First-principles data

PET-MAD-S 1.6 (machine-learned potential) gives O6 Si2 Sn1 (space group C2, #5) (uniaxial strain ∥ [100]: +3%, transverse dimensions constant) (remark: without LO-TO splitting) a highest-frequency Γ mode without LO–TO splitting of 1069 cm^-1.
DFT-PBE gives rutile-type ZrO2 (space group P42/mnm) (+3.6% biaxial strain in the (001) plane) (remark: without LO-TO splitting) a highest-frequency Γ mode without LO–TO splitting of 691 cm^-1. When unstrained ZrO2 (monoclinic, P21/c) is measured, the highest zone-centre phonon is 757 cm⁻¹ (highest Raman-active mode, Raman spectroscopy).
SevenNet-0 (machine-learned potential) predicts that Ca1 K2 O4 Si1 (space group I-42m, #121) (remark: without LO-TO splitting) has a highest-frequency Γ mode without LO–TO splitting of 839 cm^-1.
DFT (r2SCAN) gives Si11 Sn1 (space group P-4m2, #115) (+2% isotropic strain within the (001) plane) (remark: without LO-TO splitting) a highest-frequency Γ mode without LO–TO splitting of 490 cm^-1.
MACE-MPA-0 (machine-learned potential) gives Hg1 Te1 (space group F-43m, #216) (uniaxially strained by -1.6% along [110]) (remark: without LO-TO splitting) a highest-frequency Γ mode without LO–TO splitting of 98 cm^-1. In the lab, Hg1 Te1 (zinc blende, F-43m) shows a highest zone-centre phonon of 116 cm⁻¹ (film, 1.5 K, resonant Raman scattering).
rev-vdW-DF2 predicts that CdI2-type HfS2 (remark: without LO-TO splitting) has a highest-frequency Γ mode without LO–TO splitting of 329 cm^-1. When HfS2 (P-3m1) is measured, the highest zone-centre phonon is 337.4 cm⁻¹ (1T, single crystal, 300 K, Raman scattering).
DFT-PBEsol predicts that a sheet of SnTe2 (remark: without LO-TO splitting) has a highest-frequency Γ mode without LO–TO splitting of 178 cm^-1.
PET-OMAD-S (machine-learned potential) gives Hg1 Se1 Te2 Zn2 (space group P3m1, #156) (+3% isotropic strain within the (10-10) plane) (remark: without LO-TO splitting) a highest-frequency Γ mode without LO–TO splitting of 197 cm^-1.
DFT-PBE gives As1 B2 Ga1 Sb2 (space group P3m1, #156) (remark: without LO-TO splitting) a highest-frequency Γ mode without LO–TO splitting of 598 cm^-1.
DFT-PBEsol predicts that O6 Pb1 Sr2 Zr1 (space group Fm-3m, #225) (remark: without LO-TO splitting) has a highest-frequency Γ mode without LO–TO splitting of 798 cm^-1.
CHGNet 0.3.0 (machine-learned potential) predicts that As1 In1 Ni2 O6 (space group R3, #146) (remark: without LO-TO splitting) has a highest-frequency Γ mode without LO–TO splitting of 594 cm^-1.
PET-OMAD-S (machine-learned potential) gives IrRh (space group P4/mmm) (-2.25% biaxial strain in the (001) plane, other dimensions held) (remark: without LO-TO splitting) a highest-frequency Γ mode without LO–TO splitting of 236 cm^-1.
PET-OMAD-S (machine-learned potential) gives Nb1 P1 (space group P-6m2, #187) (remark: without LO-TO splitting) a highest-frequency Γ mode without LO–TO splitting of 364 cm^-1. Measurements on Nb1 P1 (non-centrosymmetric body-centred tetragonal (NbAs type), I41md) find a highest zone-centre phonon of 389.2 cm⁻¹ (single crystal, 300 K, polarized micro-Raman).
PET-MAD-S 1.6 (machine-learned potential) gives Cl3 H1 Rb4 (space group P4/mmm, #123) (remark: without LO-TO splitting) a highest-frequency Γ mode without LO–TO splitting of 551 cm^-1.
Tersoff (force field) gives zinc-blende SiGe ((001) in-plane biaxial strain of +1.5%, no out-of-plane cell relaxation) (remark: without LO-TO splitting) a highest-frequency Γ mode without LO–TO splitting of 434 cm^-1. Experiment gives Si0.5Ge0.5 (diamond-type random alloy, Fd-3m) a highest zone-centre phonon of 490 cm⁻¹ (film, 300 K, Raman scattering).
revPBE+D3(BJ) predicts that Hg5 Se4 Te1 (space group I-4m2, #119) (remark: without LO-TO splitting) has a highest-frequency Γ mode without LO–TO splitting of 170 cm^-1.
optB88-vdW predicts that As1 Br1 Zn2 (space group R3m, #160) (remark: without LO-TO splitting) has a highest-frequency Γ mode without LO–TO splitting of 266 cm^-1.
PET-OMat-S (machine-learned potential) predicts that C2 Si1 Ti1 (space group P3m1, #156) (remark: without LO-TO splitting) has a highest-frequency Γ mode without LO–TO splitting of 779 cm^-1.
SevenNet-0+D3(BJ) (machine-learned potential) gives Cd3 O8 Sn3 Zn2 (space group C2, #5) (remark: without LO-TO splitting) a highest-frequency Γ mode without LO–TO splitting of 500 cm^-1.
PET-OMat-S (machine-learned potential) gives antifluorite Mg2Pb (remark: without LO-TO splitting) a highest-frequency Γ mode without LO–TO splitting of 194 cm^-1.
SevenNet-0+D3(BJ) (machine-learned potential) predicts that Au2 O4 S1 (space group Fddd, #70) (remark: without LO-TO splitting) has a highest-frequency Γ mode without LO–TO splitting of 969 cm^-1.
PET-OMat-S (machine-learned potential) gives SnSiO4 (space group Cmmm) (on the lattice of SnGeO4) (remark: without LO-TO splitting) a highest-frequency Γ mode without LO–TO splitting of 697 cm^-1.
SevenNet-0 (machine-learned potential) gives In3 Li1 Ni6 Sb3 (space group P-6m2, #187) (remark: without LO-TO splitting) a highest-frequency Γ mode without LO–TO splitting of 334 cm^-1.
MACE-MPA-0 (machine-learned potential) gives Al2 La1 O6 Y1 (space group I-42m, #121) (remark: without LO-TO splitting) a highest-frequency Γ mode without LO–TO splitting of 738 cm^-1.
PET-OMat-S (machine-learned potential) predicts that diamond cubic Si (space group Fd-3m) (remark: without LO-TO splitting) has a highest-frequency Γ mode without LO–TO splitting of 506 cm^-1. When it is measured, the highest zone-centre phonon is 521 cm⁻¹ (diamond, Raman scattering).
MACE-MPA-0 (machine-learned potential) gives O6 Pb2 Sn1 Zr1 (space group P4/mmm, #123) (remark: without LO-TO splitting) a highest-frequency Γ mode without LO–TO splitting of 710 cm^-1.
MACE-MPA-0 (machine-learned potential) gives Au5 Rb1 (space group P6/mmm, #191) (constrained to the BaAu5 lattice) (remark: without LO-TO splitting) a highest-frequency Γ mode without LO–TO splitting of 141 cm^-1.
DFT-PBE predicts that Mo1 Ru2 Ti1 (space group P4/mmm, #123) (remark: without LO-TO splitting) has a highest-frequency Γ mode without LO–TO splitting of 276 cm^-1.
RPBE gives diamond-cubic Ge (space group Fd-3m) (remark: without LO-TO splitting) a highest-frequency Γ mode without LO–TO splitting of 268 cm^-1. In experiments on it, the highest zone-centre phonon is 300.5 cm⁻¹ (diamond cubic, 300 K, micro-Raman spectroscopy).
PET-OMat-S (machine-learned potential) predicts that Ag3 In2 Ni3 Sb2 (space group Pmm2, #25) (remark: without LO-TO splitting) has a highest-frequency Γ mode without LO–TO splitting of 213 cm^-1.
PET-OMAD-S (machine-learned potential) predicts that TaSiC2 (space group P3m1) (remark: without LO-TO splitting) has a highest-frequency Γ mode without LO–TO splitting of 828 cm^-1.
MACE-MPA-0 (machine-learned potential) predicts that Nb1 O6 Sc1 Sn2 (space group Amm2, #38) (remark: without LO-TO splitting) has a highest-frequency Γ mode without LO–TO splitting of 682 cm^-1.